First-principles data

With DFT (LDA), we obtain for C3Nb2Ta (P-62c, #190) (remark: doubtful: it includes the strain energy of another functional's geometry) an enthalpy of formation of -0.13 eV atom⁻¹. Calculations on chalcopyrite AgInSe2 with DFT (r2SCAN) yield a highest Gamma-point phonon wavenumber of the calculated cell of 206.9 1/cm. Measurements on unstrained AlCuS2 (I-42d) find a highest zone-centre phonon of 446 cm⁻¹ (single crystal, 300 K, Raman scattering). With DFT (PBEsol), we obtain for chalcopyrite AlCuS2 (I-42d, #122) (under biaxial strain of +1.5% in the (110) plane) (remark: without LO-TO splitting) a highest optical phonon frequency at Γ of 428 1/cm. With DFT (r2SCAN), we obtain for Cl4CsK3 (Cmmm, #65) (under biaxial strain of +4.5% in the (010) plane, other dimensions fixed) a strain energy of 16.64 meV per atom and an average in-plane stress (tensile positive) of 1.494 GPa.